Simulation summary

AlScCO [P6_3mc], +1.6% axial strain along [1-100] at fixed cross-section by DD-RSH-CAM => calculated smallest direct gap 3.666 eV
Cs4HCl2Br [P2/m] by HSE06 => calculated smallest direct gap 4.392 eV
WZ GaAs, biaxially strained by -3% in the (11-20) plane by LDA => calculated smallest direct gap 0.323 eV; vs lab value: unstrained GaAs (zincblende, F-43m): band gap 1.42 eV (297 K, earlier measurement quoted from literature)
NaGaSe2O8 [C2/m] by HSE06 => calculated smallest direct gap 5.088 eV, shear modulus (Hill average) 27.32 GPa, Young's modulus (Hill average) 65.83 GPa, Poisson's ratio (Hill average) 0.205, longitudinal speed of sound in a polycrystal 4.354 km/s, transverse speed of sound in a polycrystal 2.653 km/s
SnZnCu2S4 [P-42m], -3.6% biaxial strain in (001), no Poisson relaxation by HSEsol => calculated smallest direct gap 1.350 eV, energy relative to the unstrained cell 32.34 meV/atom, mean in-plane stress, positive in tension -7.606 GPa
ordered Sc0.5Al0.5N [R3m], biaxially strained by -1% in the (11-20) plane by r²SCAN => calculated smallest direct gap 3.549 eV
CaHN [I4mm], on the lattice of SrHN by OFR2 => calculated smallest direct gap 1.671 eV
ordered RbCl0.25Br0.75 [Pm-3m], -1.2% axial strain in the [110] direction by BEEF-vdW => calculated smallest direct gap 4.336 eV